{"formula": "Ag2PdY3", "sg": "P-3m1, #164", "xc": "PBEsol", "bulk modulus K [GPa]": 83}
{"formula": "La2O6ScTi", "sg": "P21/c, #14", "xc": "PBEsol", "N(E) within ~0.4 eV of EF [states/eV per atom]": 0.361, "spin polarization near the Fermi level [%]": 49.87, "isotropic shear modulus μ (Hill approximation) [GPa]": 74.21, "VRH Young's modulus [GPa]": 194.9, "maximum local spin moment [μB]": 0.510, "Poisson's ratio νH in the Hill approximation": 0.313}
{"formula": "AsSe2", "sg": "C2/m, #12", "xc": "HSE06+D3", "unit cell dimension a [Å]": 14.99, "lattice parameter b [Å]": 3.829, "c-axis lattice parameter [Å]": 5.713, "calculated density [g/cm³]": 4.989, "mean nearest-neighbour (NN) spacing [Å]": 2.363, "lattice parameter β (conventional cell) [degrees]": 109.0}
{"formula": "ordered Hf0.5Zr0.25Ti0.25Se2", "sg": "C2/m, #12", "case": "two-dimensional structure, layer count 3", "xc": "HSE12s", "calculated bandgap [eV]": 0.79}
{"formula": "YBr3", "sg": "R-3", "xc": "HISS", "calculated smallest direct gap [eV]": 5.822, "direction-averaged hole mass mh (harmonic mean) [mₑ]": 1.069}
{"formula": "MoNTa", "sg": "P4/nmm, #129", "case": "Ta-site La, 1 of 8 replaced", "xc": "optB88-vdW", "remark": "doubtful: it includes the strain energy of another functional's geometry", "substitution energy E_sub [eV]": 1.93}
{"formula": "Hf3Ni2Ta", "sg": "Fmm2, #42", "xc": "SevenNet-l3i5 (machine-learned potential)", "mean atomic volume [Å3/atom]": 17.3}
{"formula": "selenium (111)", "sg": "Pm-3m, #221", "case": "slab thickness = 6.4 Å", "xc": "WC", "specific surface energy [J m-2]": 0.79, "experiment": "Se (P3121): mean surface energy = 0.291 J/m² (sessile drop)"}
{"formula": "antiferrodistortive strontium titanate", "case": "Ti-site Ce, 1 of 8 replaced", "xc": "r2SCAN", "calculated largest energy gap near the Fermi level [eV]": 2.355, "calculated E_LUMO − E_HOMO [eV]": 2.355, "experiment": "undoped SrTiO3 (perovskite, I4/mcm): band gap = 3.26 eV (single crystal, 3 K, optical absorption)"}
{"formula": "GeNSc3 (100)", "sg": "P4/mbm, #127", "case": "slab thickness = 12.2 Å", "xc": "r2SCAN-L", "N(E) within ~0.2 eV of EF [states/eV per atom]": 0.949}
{"formula": "BaO4SnSr", "sg": "Cmc21, #36", "xc": "rigid-ion Morse (force field)", "remark": "doubtful", "S-wave velocity of the polycrystalline material [km s⁻¹]": 2.911, "θD from elastic constants [K]": 385.8}
{"formula": "antimony telluride", "case": "two-dimensional structure", "xc": "TASK", "ionisation energy [eV]": 5.02}